Calculations on tetragonal AgAu<sub>3</sub>Ti<sub>2</sub> in P4mm, No. 99 with DFT-HSE06 yield a magnetic moment of 0.21 μ_B/atom. With DFT-r2SCAN, we obtain for ScYAlN3 in P-3m1 an atomic volume of 11.4 Å³/atom. With DFT-r2SCAN, we obtain for tetragonal Al<sub>2</sub>ZnPtSr in I4mm, No. 107 an electronic density of states near the Fermi level (within about 0.2 eV) of 0.497 states/eV per atom. Calculations on tetragonal InAu<sub>2</sub>Ti<sub>3</sub> in P4/mmm, No. 123 with DFT-PBEsol yield an electronic density of states near the Fermi level (within about 0.4 eV) of 1.126 states/eV per atom and a max. atomic spin moment m<sub>s</sub> of 0.000 Bohr magnetons. With DFT-r2SCAN, we obtain for tetragonal InLu<sub>2</sub>La in P4/mmm, No. 123 (remark: without LO-TO splitting) a highest Γ-point phonon frequency of 124 cm⁻¹. With SCAN, we obtain for hexagonal Zr<sub>2</sub>Se in P6<sub>3</sub>/mmc, No. 194 an atomic volume of 21.8 Å³/atom. When Zr2Se (Pnnm) is measured, the volume is 19.91 Å³/atom (diffraction). Calculations on CoNiCuAl2 in P3m1 with HSE12s+SOC (remark: doubtful: this method may have relaxed the cell to another structure than the given one) yield an electronic density of states near the Fermi level (within about 0.2 eV) of 0.377 states/eV per atom. Calculations on orthorhombic GeSe with PET-OMAD-S (machine-learned potential) (remark: doubtful: it includes the strain energy of another functional's geometry) yield a ΔE<sub>f</sub> of -0.22 eV per atom. Measurements on GeSe (Pnma) find a formation enthalpy of -50.3 kJ/mol (298.15 K, fluorine combustion calorimetry). Calculations on tetragonal PtMgSrGe<sub>2</sub> in I-4m2, No. 119 with DFT-PBEsol yield an electronic density of states near the Fermi level (within about 0.2 eV) of 0.333 states/eV per atom, a shear modulus (VRH average) of 46.10 GPa, a polycrystalline Young's modulus (Hill) of 115.8 GPa, a stiffness matrix element C11 of 131.8 GPa, a stiffness matrix element C12 of 39.31 GPa and a stiffness matrix element C13 of 56.07 GPa. Calculations on cubic Ca<sub>4</sub>Po<sub>3</sub>Te in Pm-3m, No. 221 with DFT-r2SCAN yield an average electron effective mass of 0.36 m₀. Calculations on AuNCO in R-3 (at 4 GPa) with DFT-PBEsol yield a lowest zone-center optical phonon frequency (negative if imaginary) of 19.80 cm⁻¹, a relative permittivity ε<sub>r</sub> (electronic contribution, averaged over directions) of 5.199, a mean long-wavelength refractive index of 2.280 and an optical birefringence (extraordinary minus ordinary) of 0.271. Calculations on diamond-cubic Ge in Fd-3m with GFN1-xTB (tight binding) yield an atomic volume of 24.4 Å³/atom. As measured, it has a volume of 22.63 Å³/atom (298 K, diffraction).